Simulation summary

Formula & Space group & Method & Result & experimental value \\
\hline
Ag1 Br3 Li2 & P$\bar{3}$m1, trigonal & r2SCAN & E$_f$ -1.3 eV/atom & - \\
PbS & C2/m & r2SCAN & average volume per atom 28 Å^3/atom & PbS (Fm-3m): volume 26.15 Å³/atom (diffraction) \\
K2NiS2 & Immm & r2SCAN+rVV10 & E$_f$ -1.0 eV/atom & - \\
Au1 Cs3 I5 Li1 & P1, triclinic & HSE06 & calculated band gap 3.2 eV & - \\